## BaMg2Sb2 (P-3m1, trigonal)
HSE06 results
calculated least direct gap: 2.14 eV
calculated band gap with spin-orbit coupling: 1.14 eV

## SiO2 (C2/m, monoclinic)
HSE06 results
calculated least direct gap: 7.65 eV
experimental value: SiO2 (P42/mnm): optical gap 8.75 eV (single crystal, 290 K, optical absorption threshold)

## MgSe2O5 (Pbcn)
HSE06 results
calculated least direct gap: 4.40 eV

## Ba2MnTeO6 (Fm-3m, cubic)
HSE06 results
calculated least direct gap: 2.55 eV
density: 6.63 g/cm³
energy above competing phases: -42 meV/atom

## CdAsP (I2_12_12_1, orthorhombic)
HSE06 results
calculated least direct gap: 1.76 eV

## BiMn2O2(PO4) (Pnma, orthorhombic)
r2SCAN+U results
calculated least direct gap: 2.58 eV

## double perovskite Sr2YSbO6
HSE06 results
calculated least direct gap: 5.85 eV

## La2MoO6 (I-42m, tetragonal)
HSE06 results
calculated least direct gap: 5.15 eV
experimental value: band gap 3.65 eV (powder, absorption edge from reflection spectrum)

## LiGe3SbTe5 (R3m, rhombohedral)
HSE06+D3 results
calculated least direct gap: 0.82 eV
density: 6.38 g/cm³
energy above competing phases: 14 meV/atom

## thortveitite-type Mg2As2O7 (C2/m, monoclinic)
HSE06 results
calculated least direct gap: 5.52 eV

## 2H-MoSe2 (P6_3/mmc, hexagonal)
HSE06 results
calculated least direct gap: 1.82 eV
experimental value: smallest direct gap 1.47 eV (single crystal, optical absorption)

## Ba2Sr(PO4)2 (R-3m, rhombohedral)
HSE06 results
calculated least direct gap: 7.20 eV